First-principles data

| Crystal | Space group | Case | Functional | Remark | Result | experiment |
|---|---|---|---|---|---|---|
| Na3TiCo2O6 | C2/m | - | SevenNet-0 (machine-learned potential) | doubtful: the cell and its end members may not have kept one structure | E_mix (ref. NaCoO2 and NaTiO2, both R-3m) -179.2 meV atom⁻¹ | - |
| 1T-HfSe2 | P-3m1 | under +1.8% shear between [1-100] and [11-20] | r2SCAN+rVV10 | - | elastic strain energy 1.310 meV atom⁻¹; shear component of the stress tensor 0.922 GPa | - |
| Fr2CdH4 | I4/mmm | +3.6% shear strain between [001] and [110] | HSE06 hybrid DFT | - | mean nearest-neighbor separation 2.352 Å; shortest center-to-vertex distance in the H coordination polyhedron 1.927 Å; longest H bond length in the first coordination shell 2.242 Å | - |
| GeSe | P3m1 | cell parameters taken from GeS | rVV10 | - | lowest ω_opt(Γ) (< 0 if imaginary) 174.9 cm^-1 | - |
| RuNi5Sn2 | I4/mmm | - | DFT (PBEsol) | - | electronic density of states near the Fermi level (within about 0.2 eV) 1.240 states/eV per atom; spin polarisation of the electronic states near the Fermi level -26.30 %; VRH shear modulus G 76.66 GPa; E_VRH 203.3 GPa; second-order elastic constant C11 336.8 GPa; second-order elastic constant C12 101.8 GPa | - |
| CsYTeSe | R3m | on the lattice of CsAcTeSe | HSEsol | - | computed smallest direct gap 2.744 eV | - |
| SrLaNb2O6 | I-42m | - | WC | - | electronic density of states near the Fermi level (within about 0.2 eV) 0.366 states/eV per atom | - |
| LiHfRhSn | F-43m | - | PET-OMAD-S (machine-learned potential) | - | VRH shear modulus G 60.75 GPa; E_VRH 157.8 GPa; second-order elastic constant C11 181.5 GPa; second-order elastic constant C12 105.7 GPa; second-order elastic constant C44 83.34 GPa; isotropic Poisson ratio (VRH) 0.299 | - |
| SrScAgSe3 | Cmcm | - | SevenNet-0 (machine-learned potential) | - | bulk elastic modulus 46 GPa | - |
| post-perovskite MgGeO3 | Cmcm | (100) biaxial strain, ε = +0.5% | DFT-LDA | - | computed energy band gap 2.78 eV | unstrained MgGeO3 (Pbca): optical gap 5.68 eV (polycrystal, 295 K, diffuse reflectance) |
| CaHfSb2 | R3m | - | MACE-MPA-0 (machine-learned potential) | - | bulk elastic modulus 52 GPa | - |
| Sr2CuPbTe4 | P2/m | - | r2SCAN meta-GGA | - | average of the 6 shortest interatomic distances from the Cu site 3.074 Å | - |
| CdZnGe2Bi4 | I-4 | (001) biaxial strain, ε = -4.5% | MACE-MPA-0 (machine-learned potential) | - | elastic strain energy 11.32 meV atom⁻¹; average in-plane stress (tensile positive) -1.171 GPa | - |
| ZnAg | P4/nmm | - | vdW-DF3-opt1 | - | computed energy band gap 0.00 eV | ZnAg (phase not stated): band gap 0 eV (metallic, no gap) |
| CuPt-ordered InAlP2 | - | (0001) biaxial strain, ε = -3% | r2SCAN meta-GGA | - | volume 22.0 Å^3/atom | - |
| PbSnSeTe | Amm2 | (010) biaxial strain, ε = -1% | DFT-LDA | - | elastic strain energy 1.257 meV atom⁻¹; average in-plane stress (tensile positive) -0.717 GPa | - |